Formula & Space group & Case & Functional & Remark & Result & experiment \\
\hline
La5Pb3 & P63/mcm & - & PBE+D3(BJ) & - & average volume per atom 34.5 Å³/atom & - \\
W3TeO12 & Pmmm & - & r2SCAN & doubtful: it includes the strain energy of another functional's geometry & ΔHf -1.89 eV atom⁻¹ & - \\
zinc silicon nitride (ZnSiN2) & P3m1 & [0001] axis strained uniaxially by -1% & PBEsol & - & lowest optical-branch frequency at the BZ center (negative for an imaginary mode) 160.9 1/cm & - \\
AlYO3 & P3m1 & - & rSCAN & - & calculated direct gap Eg,dir 3.757 eV & - \\
GeSiO4 & Pc & (001) biaxial strain, ε = -1.5% & PBE0@PBE & - & calculated direct gap Eg,dir 7.570 eV & - \\
Pt4GeSi & Pmc2_1 & - & SevenNet-l3i5 (machine-learned potential) & - & lowest optical-branch frequency at the BZ center (negative for an imaginary mode) 27.52 1/cm & - \\
BaTeSe & Fmmm & +1% biaxial strain in the (010) plane, other dimensions held & HSE06@PBE & - & calculated direct gap Eg,dir 1.797 eV & - \\
rutile tin dioxide & P4_2/mnm & - & PBEsol & - & elastic constant C44 89.11 GPa & C44 = 103.1 GPa (single crystal, 300 K) \\
FeB-type titanium monosilicide & Pnma & +1.2% shear, axes [100] and [010] & PBE & - & calculated Eg 0.00 eV & unstrained TiSi (Pnma): band gap = 0 eV (metallic, no gap) \\
tin nitride (Sn3N4) & I-43d & - & SevenNet-0+D3(BJ) (machine-learned potential) & - & lowest optical-branch frequency at the BZ center (negative for an imaginary mode) 72.48 1/cm & - \\
GeSi2O6 & C2 & - & LDA & - & calculated direct gap Eg,dir 5.352 eV & - \\
TiWO5 & Pmc2_1 & - & PBEsol & - & electron effective mass m* 0.95 m0 & - \\
Cd3Zn3STe5 & Cm & (001) biaxial strain, ε = -0.5% & LDA & - & harmonic mean of the directional hole effective masses 0.192 m0; E(ε) − E(0) 0.417 meV atom⁻¹; average of the two in-plane principal stresses (tension taken as positive) -0.472 GPa & - \\
yttrium orthoferrite (YFeO3) & P6_3/mmc & opposite spins on successive (0001) layers & r2SCAN & - & maximum spin magnetic moment on a single atom 4.120 Bohr magnetons; ΔE relative to the FM-initialized calculation -4.81 meV per Fe atom & - \\
NbMoN2 & P-3m1 & - & PBEsol & - & electronic DOS in a window of about ±0.2 eV centered on the Fermi energy 0.385 states/eV per atom & - \\
Pt6Li6Zn2SnGe & Fmm2 & - & PBE & - & calculated Eg 0.00 eV & - \\
Zn2GeSe3 & P3m1 & - & HSE06 & - & calculated direct gap Eg,dir 1.853 eV & - \\
Mo & Fm-3m & - & LDA & doubtful: the cell is unstable against strain in DFT & elastic constant C11 139.7 GPa; elastic constant C12 335.9 GPa; elastic constant C44 4.12 GPa & - \\
nevskite (bismuth monoselenide) & P-3m1 & (0001) biaxial strain, ε = +1% & PBE0 & - & calculated direct gap Eg,dir 0.759 eV & - \\
MgCo6Ge6 & P6/mmm & +1% biaxial strain in the (10-10) plane, other dimensions held & LDA & - & electronic DOS in a window of about ±0.4 eV centered on the Fermi energy 0.668 states/eV per atom & - \\
C54-titanium disilicide & - & - & PBE & - & maximum first-shell bond length around titanium 2.786 angstrom & - \\
Li2F & P-3m1 & uniaxial strain ∥ [11-20]: +1.6%, transverse dimensions constant & PBEsol & - & E(ε) − E(0) 0.296 meV atom⁻¹; longitudinal stress in uniaxial tension (+) or compression (−) 1.173 GPa & - \\
CaY2CrO6 & R-3 & - & revPBE & - & electronic DOS in a window of about ±0.2 eV centered on the Fermi energy 0.572 states/eV per atom; spin polarization ratio near the Fermi energy 100 %; maximum spin magnetic moment on a single atom 1.927 Bohr magnetons & - \\
L10 iron platinum & P4/mmm & (001) biaxial strain, ε = -1.6% & PBE & - & calculated Eg 0.00 eV & - \\